First-principles data

We ran DFT-LDA on KBiZr2O6 (Fm-3m) and found that its calculated VBM–CBM gap is 0.88 eV.

We ran PET-OMAD-S (machine-learned potential) on AlGaN8Y6 (C2/m) and found that its E_form is -1.50 eV/atom.

When Al4CoMo (R-3m) is calculated with TPSS, the calculated VBM–CBM gap is 0.00 eV.

We ran DFT-LDA on fluorite-type O2Si (Fm-3m) and found that its E_form is -2.09 eV/atom. Experimentally, O2Si (alpha quartz, P3121) has a formation enthalpy of -910.94 kJ/mol, or -3.1471 eV/atom.

When hcp Ag (P63/mmc) (ε_biax = -1.5% in the (0001) plane) is calculated with GFN1-xTB (tight binding), the average volume per atom is 18.7 Å^3/atom. As measured, unstrained Ag (P63/mmc) has a volume of 17.81 Å³/atom (diffraction).

We ran PET-OMat-S (machine-learned potential) on GeN4Si2 (P21/m) (ε_biax = +3% in the (001) plane) and found that its average volume per atom is 11.7 Å^3/atom.

When AlIn2P3 (I-4m2) (using the In2AlAs3 cell parameters) is calculated with DFT (PBE) (remark: without LO-TO splitting), the ω_max(Γ) is 354 cm-1.

We ran r2SCAN meta-GGA on Hf2N6NbZr3 (P3m1) ([1-100], [0001] shear strain component = +2.4%) and found that its density of states within about 0.4 eV of the Fermi energy is 0.269 states/eV per atom.

We ran DFT (PBEsol) on AlGa2N3 (Imm2) (ε_biax = +1% in the (001) plane) and found that its first-shell Ga bond distance (max.) is 1.961 Å and its strain along the (001) plane normal is -1.117 %.

We ran PBE+U on Gd2Pt2Cd (P4/mbm) and found that its largest on-site spin moment is 6.950 Bohr magnetons.

We ran DFT (PBEsol) on GeNiPtSi (Pm) (ε_biax = -2% in the (100) plane) (remark: doubtful) and found that its strain energy Es is 9.439 meV per atom.

When NbO8TiW2 (Pmmm) is calculated with r2SCAN meta-GGA, the average volume per atom is 11.2 Å^3/atom.

When CoNiSi4 (C2/m) (ε_biax = -1.5% in the (001) plane) is calculated with DFT (PBEsol), the lattice constant a is 12.31 Å, the lattice parameter b is 3.712 Å, the unit-cell parameter c is 6.622 Å, the ρ_calc is 5.111 g cm⁻³, the mean nearest-neighbor separation is 2.281 Å and the minimum first-shell coordination distance d_min of Si is 2.276 Å.

We ran DFT (PBE) on LaLiO9SrZr3 (P3m1) and found that its calculated minimum vertical band gap is 3.449 eV.

We ran SevenNet-0 (machine-learned potential) on a freestanding sheet of GaInSSe (strained +1.5% along both in-plane axes) and found that its frequency of the lowest Γ-point optical mode (negative values denote imaginary frequencies) is 34.66 cm-1.

We ran DFT-LDA on AuO2Y (P63/mmc) (biaxially strained by +3% in the (0001) plane, cell otherwise fixed) and found that its calculated VBM–CBM gap is 2.74 eV.

When Mo3Te8W (Imm2) is calculated with r2SCAN meta-GGA, the calculated VBM–CBM gap is 0.87 eV.

When TaMoN (P4/nmm) is calculated with DFT (PBE), the density of states within about 0.2 eV of the Fermi energy is 0.259 states/eV per atom.

We ran MACE-MPA-0+D3(BJ) (machine-learned potential) on Ga3In5Te8 (P3m1) (remark: without LO-TO splitting) and found that its ω_max(Γ) is 232 cm-1.

We ran PET-OMAD-S (machine-learned potential) on Al16Hf3Sr3 (C2/m) (ε_biax = -1% in the (001) plane) and found that its strain energy Es is 1.579 meV per atom and its avg. in-plane stress (+ = tension) is -1.267 GPa.

We ran DFT (PBEsol) on CaNbO6Sc2 (R32) (at a pressure of 9 GPa) and found that its density of states within about 0.2 eV of the Fermi energy is 0.448 states/eV per atom.

We ran DFT (PBE) on LaYRu4P4 (C2/m) and found that its E_form is -1.03 eV/atom.

We ran PET-OMat-S (machine-learned potential) on Co2Ni3Pd (P3m1) (biaxially strained by -4.5% in the (0001) plane, cell otherwise fixed) and found that its strain energy Es is 77.15 meV per atom and its avg. in-plane stress (+ = tension) is -26.86 GPa.

We ran PBE+U on Co2Ni9O16Zn (P-4m2) and found that its largest on-site spin moment is 3.030 Bohr magnetons.

When KLuS2 (R-3m) (-3% biaxial strain in the (10-10) plane) is calculated with HSE06@PBE, the calculated VBM–CBM gap is 3.17 eV. As measured, KLuS2 (R-3m) has an optical gap of 4.03 eV (at room temperature, by photoluminescence excitation, on Eu-doped single-crystalline platelets).

When AlLa2O6Sc (P4/mmm) is calculated with DFT (PBE), the E_form is -3.29 eV/atom.

We ran SevenNet-l3i5+D3(BJ) (machine-learned potential) on LaAgOTe (P3m1) (remark: without LO-TO splitting) and found that its ω_max(Γ) is 334 cm-1.

We ran PET-MAD-S 1.6 (machine-learned potential) on zinc-blende BrCu (ε_biax = -1% in the (111) plane) and found that its frequency of the lowest Γ-point optical mode (negative values denote imaginary frequencies) is 139.5 cm-1.

We ran PW91 on Ag6GaBi (Pmm2) and found that its calculated VBM–CBM gap is 0.00 eV.

When CoPtSi4 (R-3m) (at a pressure of 16 GPa) is calculated with LAK, the average volume per atom is 13.2 Å^3/atom.

When Nb2SSi (Imm2) is calculated with SevenNet-0 (machine-learned potential), the average volume per atom is 16.5 Å^3/atom.

When rutile F2Zn ([100] axis strained by +1.6%, remaining dimensions unchanged) is calculated with DFT (PBEsol) (remark: doubtful), the direction-averaged hole mass mh (harmonic mean) is 3.189 m_0.